DFT (PBEsol) predicts that ZrRuFePb (space group #216) (keeping the ZrRuFeSn lattice) has a calculated band gap of 0.00 eV.
hybrid DFT (HSE06) predicts that Ti2NiH2 (space group I4/mmm) (remark: doubtful: it relaxed to a cell whose proportions differ from the given one's by over 8%) has a calculated band gap of 0.00 eV.
DFT (LDA) gives PbSn$_2$S$_2$Se (space group #36) a calculated band gap of 0.73 eV.
optB88-vdW gives CdMn$_2$NAs (space group #63) a calculated band gap of 0.00 eV.
MS0 predicts that Mg$_5$CdPt$_4$Au$_2$ (space group #139) has a calculated band gap of 0.00 eV.
HSE12 predicts that Sn$_2$Si$_2$CGe$_3$ (space group #38) (at p = 6 GPa) has a calculated band gap of 0.00 eV.
hybrid DFT (HSE06) gives Cd$_2$Zn$_5$S$_7$ (space group #160) a calculated band gap of 2.58 eV.
sX-LDA predicts that HfPdAgIn (space group F-43m) has a calculated band gap of 0.00 eV.
DFT (LDA) predicts that Sc₄HgSb₄S (space group R3m) has a calculated band gap of 0.41 eV.
DFT (LDA) gives D022 NbAl$_3$ ((110) biaxial strain, ε = -0.8%) a calculated band gap of 0.00 eV. Measurements on unstrained NbAl3 (phase not stated) find a band gap of 0 eV (metallic, no gap).
DFT (LDA) predicts that RbPbI$_3$ (space group #140) has a calculated band gap of 1.42 eV.
PBEsol+DMFT predicts that SrNiZnGa (space group #160) (keeping the SrAgZnGa lattice) has a calculated band gap of 0.00 eV.
r2SCANh gives Be$_3$Zn$_2$SeTe$_4$ (space group #160) (uniaxially strained by -0.75% along [11$\bar{2}$0]) a calculated band gap of 2.24 eV.
GW (G₀W₀@HSE06) predicts that Sc$_3$GaO$_6$ (space group #164) has a calculated band gap of 4.66 eV.
DFT (r2SCAN) gives In$_4$Ga$_3$P$_2$As$_5$ (space group #160) (remark: doubtful: the gap is so narrow that the bands may be crossed or inverted) a calculated band gap of 0.14 eV.
hybrid DFT (HSE06) gives Cu$_2$InGaO$_4$ (space group #51) a calculated band gap of 1.91 eV.
hybrid DFT (HSE06) predicts that NaKH$_2$ (space group #160) has a calculated band gap of 3.86 eV.
rVV10 predicts that B19 WIr (space group Pmma) has a calculated band gap of 0.00 eV.
HSE12 gives 1T-MoTe2 (space group P-3m1) a calculated band gap of 0.00 eV. Experimentally, MoTe2 (2H, P63/mmc) has a band gap of 1.0 eV (bulk, indirect).
M06-2X gives GaAl6As7 (space group R3m) a calculated band gap of 4.06 eV.
HSEsol gives D019 Ni$_3$Sn a calculated band gap of 0.00 eV. Experimentally, Ni3Sn (P63/mmc) has a band gap of 0 eV (a metal, no gap).
hybrid DFT (HSE06) gives Sr$_2$CoZnO$_2$Se$_2$ (space group #156) (-1.5% [11$\bar{2}$0] uniaxial strain, lateral dimensions fixed) (remark: not the ground state) a calculated band gap of 2.57 eV.
LAK gives TiWCu (space group P4/nmm) (+3.6% biaxial strain in the (110) plane, other dimensions held) a calculated band gap of 0.00 eV.
evGW0@PBEsol predicts that perovskite KZnF$_3$ (space group #221) ((001) biaxial strain, ε = -1.5%) has a calculated band gap of 8.43 eV.
GAM gives tetragonal BaO$_2$ (space group #139) a calculated band gap of 2.36 eV.
r2SCAN+D3(BJ)+SOC predicts that In$_2$Ga$_2$AsSb$_3$ (space group #8) (at p = 3 GPa) has a calculated band gap of 0.32 eV.
hybrid DFT (HSE06) gives L12 NbRh$_3$ ((111) biaxial strain, ε = -3%) a calculated band gap of 0.00 eV.
hybrid DFT (HSE06) predicts that SrGaN (space group P4/nmm) (-3% uniaxial strain along [100], other dimensions held) has a calculated band gap of 0.00 eV.
hybrid DFT (HSE06) predicts that K$_2$PdH$_6$ (space group #225) has a calculated band gap of 4.40 eV.
DFT (r2SCAN) predicts that scheelite LuNbO$_4$ ((001) biaxial strain, ε = +0.5%) has a calculated band gap of 4.20 eV.
rSCAN predicts that PdNi$_2$Al (space group #123) (uniaxially strained by -1.5% along [001]) has a calculated band gap of 0.00 eV.
TASK predicts that NaCuHgGeSSe$_3$ (space group #1) has a calculated band gap of 0.68 eV.